First-principles data

OFR2 predicts that HfZn2Sb in #119 has a volume per atom of 18 Å³ per atom.
r²SCAN gives KBC in #194 a volume per atom of 12 Å³ per atom.
PET-MAD-S 1.6 (machine-learned potential) gives CsRbGeCl4 in I4mm (+2% uniaxial strain along [110]) a volume per atom of 33 Å³ per atom.
SevenNet-l3i5 (machine-learned potential) predicts that Fe8B3C in #89 has a volume per atom of 9 Å³ per atom.
HSE06+D3 gives disilicon hexabromide in #148 a volume per atom of 37 Å³ per atom. As measured, SiBr3 (C2/m) has a volume of 33.76 Å³/atom (173 K, diffraction).
PET-MAD-S 1.6+D3(BJ) (machine-learned potential) gives HfTi2S6 in #162 (biaxially strained by -1% in the (0001) plane) a volume per atom of 20 Å³ per atom.
vdW-DF3-opt1 predicts that krypton in #194 (pressurized to 1 GPa) has a volume per atom of 37 Å³ per atom.
PET-OMat-S+D3(BJ) (machine-learned potential) predicts that KMgCuS2 in #13 (pressurized to 3 GPa) has a volume per atom of 20 Å³ per atom.
HSE predicts that ramsdellite titanium(IV) oxide (biaxially strained by +1.2% in the (100) plane) has a volume per atom of 12 Å³ per atom. Experimentally, unstrained TiO2 (Pnma) has a volume of 11.43 Å³/atom (diffraction).
MACE-MPA-0 (machine-learned potential) gives Nb3CuN in #221 a volume per atom of 15 Å³ per atom.
optPBE-vdW gives Cs3RbTe2 in #115 a volume per atom of 58 Å³ per atom.
PET-OMat-S (machine-learned potential) gives CuGeP2 in #122 (biaxially strained by -1% in the (001) plane) a volume per atom of 19 Å³ per atom.